Al2As2GaSb2Ti (Pmm2), periodic 4/4 multilayer by DFT (PBE) → mass density 4.317 g/cc, mean nearest-neighbor separation 2.589 Å, cell parameter a 4.219 Å, lattice constant b 4.220 Å, c 24.41 Å, mean separation ⟨d⟩ between antimony and its 4 closest neighbors 2.682 Å
FeMgO8S2 (Amm2), periodic 2/2 multilayer by DFT (PBE) → mass density 3.208 g/cc, mean nearest-neighbor separation 1.574 Å, cell parameter a 13.32 Å, lattice constant b 5.258 Å, c 8.053 Å, mean separation ⟨d⟩ between iron and its 6 closest neighbors 2.164 Å
chalcopyrite ZnGeP2 (I-42d) by DFT (PBE) (remark: doubtful) → electron effective mass m* 0.22 m_e
CsAlF4 (I-4m2) by DFT (PBEsol) → volume 19.3 Å³/atom; vs experiment: CsAlF4 (P-62m): volume 16.12 Å³/atom (diffraction)